Benchmark for K2NbF7 (P21/c)

Density. Calculations give 3.25 g/cm³ with r2SCAN meta-GGA. In the lab it is 3.21 g/cm³ (monoclinic).

Volume. Calculations give 15.55 Å³/atom with r2SCAN meta-GGA. Experiment gives 15.75 Å³/atom (diffraction).